Simulation summary

Task: estimate the HSE06 result for rhombohedral Cu1 S2 Sc5 Se6 (R3m) ((0001)-plane biaxial strain: -0.5%).
Answer: calculated band gap 1.97 eV

Task: estimate the SCAN result for cubic Ni1 Se1 Te1 (P2<sub>1</sub>3) (pressurized to 5 GPa).
Answer: calculated band gap 0.00 eV

Q: What does HSE06 give for monoclinic Cr1 Hg1 Te4 (P2/m)?
A: The calculated band gap is 0.00 eV.

Q: What does WC give for monoclinic Au2 Ni1 (C2/m) (pressurized to 16 GPa)?
A: The calculated band gap is 0.00 eV.

Q: What does AK13 give for orthorhombic O1 Si1 Sr3 (Imma) ((100)-plane biaxial strain: +1%)?
A: The calculated band gap is 1.00 eV.
When O1 Si1 Sr3 (Pnma) is measured, the optical gap is 0.84 eV (from a Tauc plot for a direct gap, at room temperature, by diffuse reflectance, on a pressed powder).

Q: What does SCAN give for orthorhombic Pd1 Ta3 (Cmmm) (pressurized to 8 GPa)?
A: The calculated band gap is 0.00 eV.

Task: estimate the rSCAN result for tetragonal Ni2 Pt1 Ti1 (P4/mmm).
Answer: calculated band gap 0.00 eV

Task: estimate the HSE06 result for Ta3W2 (I4/mmm).
Answer: calculated band gap 0.00 eV